Simulation summary

[r2SCAN+D4] monoclinic BrCl₃I₃P (P2₁/m): volume = 38.0 Å³ per atom
[r2SCAN+U] tetragonal MnO₄Y₂ (I4/mmm): volume = 12.9 Å³ per atom
[r2SCAN+rVV10] Hg2S (Cmcm): volume = 25.0 Å³ per atom
[DFT (r2SCAN)] B1 neptunium monoarsenide: volume = 26.1 Å³ per atom [experiment: volume 24.67 Å³/atom (diffraction)]
[DFT (PBE)] RbBaVSe4 (P21/m): volume = 34.0 Å³ per atom
[r2SCAN+rVV10] Cs2Li2NiO4 (P-1): volume = 17.4 Å³ per atom
[DFT (PBEsol)] Cu2CoSn (Fm-3m): volume = 13.3 Å³ per atom
[hybrid DFT (HSE06)] hexagonal Ca₂F₆Pb (P6̄2m): volume = 13.8 Å³ per atom
[DFT (PBE)] cubic Cl₆Cs₂Sb (Fm3̄m): volume = 34.6 Å³ per atom
[DFT (PBE)] orthorhombic Ba₂Sn (Pnma): volume = 44.6 Å³ per atom
[DFT (r2SCAN)] orthorhombic NbO₄Rh (Imma): volume = 10.9 Å³ per atom
[DFT (r2SCAN)] tetragonal PdSb₂Y (P4/nmm), spin polarisation off: volume = 23.5 Å³ per atom